Computed values

According to DFT-PBEsol, Pb substituting for Ga in UGa3 (space group Pm-3m) (1 in 24) has a density of states within about 0.4 eV of the Fermi energy of 1.244 states/eV per atom, a net spin magnetisation per cell of 0.000 μB and a largest local spin magnetic moment μ_spin of 1.926 μB. According to optPBE-vdW, a neutral Co antisite on the Pt site (site 2 of 5) in MoCoPt14 (space group P4/mmm) (32-atom cell) has a density of states within about 0.4 eV of the Fermi energy of 1.280 states/eV per atom, a spin polarisation near the Fermi level of -16.09 %, a net spin magnetisation per cell of 9.11 μB and a largest local spin magnetic moment μ_spin of 2.027 μB. According to rVV10, a free-standing 2D crystal of diindium pentatelluride(II) (2 layers) has an average nearest-neighbor distance ⟨dNN⟩ of 2.868 angstrom, a thickness d from the bottommost to the topmost atom of 11.08 angstrom and a mean spacing of neighbouring layers of 6.838 angstrom. According to DFT-r2SCAN, Cs2K2Na4TeSe3 (space group Pm) (remark: doubtful) has a directionally averaged hole effective mass (harmonic mean) of 1.206 m_e. According to r²SCAN+D3(BJ), Te substituting for Br in BaH5O3Br (space group P4/nmm) (1 in 4) (remark: doubtful) has a largest local spin magnetic moment μ_spin of 0.729 μB. At the DFT-HSE06 level, the (101) surface of BaScAs (space group P4/nmm) (15.9 Å film) shows a WF of 2.2 eV. According to r²SCAN+D3(BJ), Zr2SSe3 (space group Pmn21) has an electron band mass of 0.64 m_e. At the DFT-r2SCAN level, the (110) face of CsRb4Br5 (space group I4/mmm) (10.4 Å film) shows an EA of 1.1 eV. According to PBEsol+D3(BJ), a sheet of InGeS3 (space group C2/m) (2 layers) has an EA of 4.7 eV. According to HSE12s, I replacing S (site 4 of 4) in TaPt3S4Se4 (space group P3m1) (1 in 12) has a density of states within about 0.4 eV of the Fermi energy of 0.150 states/eV per atom. According to DFT-PBEsol, K4ZnCdPbSn (space group Cm) has a formation enthalpy of -0.2 eV atom⁻¹. According to DFT-PBEsol, TiCuAl2 (space group P4/mmm) (remark: doubtful: the average over energy may be far from the value at the Fermi level itself, and can even change the other way) has a density of states within about 0.4 eV of the Fermi energy of 0.488 states/eV per atom. At the TM level, In replacing Pd (13-fold site) in Zr3Pd2Zn (space group P4mm) (1 in 8) (remark: doubtful: it includes the strain energy of another functional's geometry) shows a ΔE_sub of 1.2 eV. At the DFT-PBEsol level, Lu2MoO6 (space group I-42m) shows a total (electronic + ionic) dielectric constant of 12. At the DFT (LDA) level, the (010) face of Cd5S3SeTe (space group Imm2) (4.3 Å film) (remark: doubtful: it includes the strain energy of another functional's geometry) shows a surface energy per unit area of 0.4 J/m². According to DFT (LDA), I replacing S (site 6 of 7) in Ta3WS7Se (space group Cm) (1 in 21) (remark: doubtful: it includes the strain energy of another functional's geometry) has a ΔE_sub of 0.3 eV. At the optB88-vdW level, Sr replacing La in LaIr2Al3 (space group P6/mmm) (1 in 6) shows a density of states within about 0.4 eV of the Fermi energy of 0.578 states/eV per atom. According to WC, a neutral Hf antisite on the Rh site in HfRhP (space group P31m) (27-atom cell, from the pure elements) (remark: doubtful: it includes the strain energy of another functional's geometry) has a formation energy of 1.3 eV. At the HISS level, Al4Hf2ZrC6 (space group R-3m) shows a density of states within about 0.4 eV of the Fermi energy of 0.087 states/eV per atom. At the DFT-r2SCAN level, La5PSb4 (space group I4/mmm) shows an a-axis lattice constant of 4.583 angstrom, a lattice constant c of 32.28 angstrom, a ρ of 5.939 g/cc, an average nearest-neighbor distance ⟨dNN⟩ of 3.165 angstrom and a minimum nearest-neighbour distance of 3.039 angstrom. At the DFT-PBEsol level, Ti4CrN5 (space group I4/mmm) (remark: not the ground state) shows a magnetic moment per atom of 0.2 μB/atom. At the DFT-r2SCAN level, the (001) face of La8Al2Ge (space group C2/m) (6.7 Å film) shows an average nearest-neighbor distance ⟨dNN⟩ of 3.126 angstrom, a film thickness measured between the outermost atomic centers of 5.170 angstrom and a minimum nearest-neighbour distance of 3.071 angstrom. At the LDA+U level, Cd replacing Cu in Ni3CuO (space group Pm-3m) (1 in 8) shows a density of states within about 0.4 eV of the Fermi energy of 0.513 states/eV per atom. At the HSE06@PBE level, the (11-20) surface of HgMgTe2 (space group R3m) (9.2 Å film) shows a computed direct gap Eg,dir of 1.970 eV. In the lab, undoped ZnSnO3 (R-3) shows a band gap of 3.7 eV (powder, optical absorption). According to PBEsol+U, Y replacing Sn in ilmenite zinc metastannate (1 in 8) has a computed largest spacing between adjacent energy levels near the Fermi level of 1.929 eV and a computed E_LUMO − E_HOMO of 0.000 eV. According to MACE-MPA-0 (machine-learned potential), Co6Cu (space group C2/m) has a formation enthalpy of 0.1 eV atom⁻¹. At the HSE06+D3(BJ) level, a sheet of Nb3TeCl7 (space group P-3m1) (1 layer) (remark: doubtful) shows an EA of 4.4 eV. Experiment gives AuCu3 (Pm-3m) a formation enthalpy of -29 kJ/mol (320 K). At the DFT-r2SCAN level, AuCu3 (space group Pmmm) shows a formation enthalpy of 0.0 eV atom⁻¹. According to DFT-HSE06, a neutral P vacancy (site 2 of 4) in Ga3Al3P4As2 (space group Cm) (36-atom cell, from the pure elements) (remark: doubtful: it includes the strain energy of another functional's geometry) has a formation energy of 4.5 eV. At the optB88-vdW level, the (110) surface of Ti2MoSb (space group P4/mmm) (4.8 Å film) shows a WF of 4.6 eV. According to r²SCAN+rVV10, the (110) face of PtPd2Cu (space group Cmcm) (10.8 Å film) has a WF of 5.0 eV. At the DFT-r2SCAN level, Nb replacing Ta in Zr3TaSi2 (space group Fmm2) (1 in 6) shows a density of states within about 0.4 eV of the Fermi energy of 0.430 states/eV per atom.